{"formula": "ordered Zr₀.₅Ti₀.₅Se₂", "sg": "C2/m, #12", "xc": "r²SCAN+D3(BJ)", "average volume per atom [Å^3/atom]": 23.7, "lab value": "Zr0.5Ti0.5Se2 (P2/m): volume = 23.13 Å³/atom (diffraction)"}
{"formula": "Fe2CoAl2Ga2", "sg": "Cmm2", "case": "2 + 2 superlattice", "xc": "PBEsol", "remark": "doubtful: the average over energy may be far from the value at the Fermi level itself, and can even change the other way", "mean density of states in a window of roughly ±0.4 eV centred on E_F [states/eV per atom]": 0.725}
{"formula": "BaSiGe", "sg": "P2/m, #10", "case": "1/1 SL", "xc": "PBEsol", "mean density of states in a window of roughly ±0.4 eV centred on E_F [states/eV per atom]": 0.277, "polycrystalline shear modulus in the Voigt-Reuss-Hill approximation [GPa]": 33.40, "isotropic Young's modulus in the Voigt–Reuss–Hill (VRH) scheme [GPa]": 82.15, "Poisson's ratio (Hill)": 0.230, "longitudinal wave speed c_L in a polycrystal [km s⁻¹]": 4.336, "transverse wave speed c_T in a polycrystalline solid [km s⁻¹]": 2.568}
{"formula": "Ga₄AsPSb₂", "sg": "C2/m, #12", "case": "1/1 SL", "xc": "MACE-MPA-0 (machine-learned potential)", "E_form [eV/atom]": -0.02}
{"formula": "CaLaTe₂ (calcium lanthanum telluride)", "sg": "P4/mmm, #123", "xc": "vdW-DF-cx", "mean density of states in a window of roughly ±0.4 eV centred on E_F [states/eV per atom]": 0.404}
{"formula": "NiRuAl₃ intermetallic", "sg": "Cmme, #67", "case": "2/2 SL", "xc": "PBEsol", "theoretical energy gap [eV]": 0.00}
{"formula": "Nb₅V₅Cr₂ intermetallic", "sg": "Pmma, #51", "case": "2/2 SL", "xc": "PBEsol", "mean density of states in a window of roughly ±0.4 eV centred on E_F [states/eV per atom]": 1.199}
{"formula": "Mn2FeIr2CoAl2", "sg": "P-4m2", "xc": "PET-OMat-S (machine-learned potential)", "average volume per atom [Å^3/atom]": 12.7}
{"formula": "Yb₂PdPtSb₂ (ytterbium palladium platinum antimonide)", "sg": "P-4m2, #115", "case": "1/1 SL", "xc": "r2SCAN", "polycrystalline shear modulus in the Voigt-Reuss-Hill approximation [GPa]": 37.03, "isotropic Young's modulus in the Voigt–Reuss–Hill (VRH) scheme [GPa]": 97.50, "Poisson's ratio (Hill)": 0.317, "longitudinal wave speed c_L in a polycrystal [km s⁻¹]": 3.638, "transverse wave speed c_T in a polycrystalline solid [km s⁻¹]": 1.885, "elastic Debye temperature θ_D [K]": 218.8}
{"formula": "zinc-blende Si₀.₅Ge₀.₅", "sg": "F-43m, #216", "xc": "GFN1-xTB (tight binding)", "empirically estimated Vickers hardness [GPa]": 5.945, "longitudinal wave speed c_L in a polycrystal [km s⁻¹]": 5.973, "transverse wave speed c_T in a polycrystalline solid [km s⁻¹]": 3.301, "elastic Debye temperature θ_D [K]": 384.2}
{"formula": "Zn₂Cd₂SeTe₃", "sg": "R3m, #160", "case": "4/4 SL", "xc": "PBEsol", "E_form [eV/atom]": -0.41}
{"formula": "TiMoMgC (titanium molybdenum magnesium carbide)", "sg": "P6₃mc, #186", "xc": "HSE06", "remark": "doubtful: it includes the strain energy of another functional's geometry", "E_form [eV/atom]": -0.33}
{"formula": "Mo2CoCu", "sg": "Pmm2", "xc": "r2SCAN", "E_form [eV/atom]": 0.22}
{"formula": "MgFePdPt intermetallic", "sg": "Pmmm, #47", "case": "1/1 SL", "xc": "PET-OMat-S (machine-learned potential)", "average volume per atom [Å^3/atom]": 15.0}
{"formula": "Nb₂Se₃ (niobium selenide)", "sg": "P2₁/m, #11", "xc": "PBEsol", "mean density of states in a window of roughly ±0.4 eV centred on E_F [states/eV per atom]": 0.449}
{"formula": "Ba₂Ca₂Mg₃Cd intermetallic", "sg": "Cmm2, #35", "case": "2/2 SL", "xc": "PBEsol", "E_form [eV/atom]": -0.12}
{"formula": "RuWCo₂ intermetallic", "sg": "Pmm2, #25", "case": "1/1 SL", "xc": "MS-PBEl", "net magnetization [Bohr magnetons per atom]": 0.11}
{"formula": "Nb₂Ir₃Ru₃ intermetallic", "sg": "P-3m1, #164", "case": "2/2 SL", "xc": "MACE-MPA-0 (machine-learned potential)", "E_form [eV/atom]": -0.37}
{"formula": "NaCuMnTeSe", "sg": "P3m1, #156", "case": "1/1 SL", "xc": "BEEF-vdW", "E_form [eV/atom]": -0.51}
{"formula": "cubic CaSiO₃ perovskite", "sg": "Pm-3m, #221", "xc": "AM05", "remark": "doubtful: it includes the strain energy of another functional's geometry", "E_form [eV/atom]": -2.94, "lab value": "CaSiO3 (pseudo-wollastonite): formation enthalpy = -1628.4 kJ/mol (298 K)"}
{"formula": "TiTcPdAl intermetallic", "sg": "F-43m, #216", "xc": "PET-OMat-S (machine-learned potential)", "average volume per atom [Å^3/atom]": 14.6}
{"formula": "Ti₃Sn intermetallic", "sg": "Cmcm, #63", "xc": "HSE06", "average volume per atom [Å^3/atom]": 17.6}
{"formula": "Ni6SnSb", "sg": "P-3m1", "case": "2 + 2 superlattice", "xc": "PET-OMat-S (machine-learned potential)", "bulk modulus B [GPa]": 168}
{"formula": "MnCoFe₂Al₈ intermetallic", "sg": "P4/mmm, #123", "case": "1/1 SL", "xc": "PET-OMat-S (machine-learned potential)", "average volume per atom [Å^3/atom]": 12.9}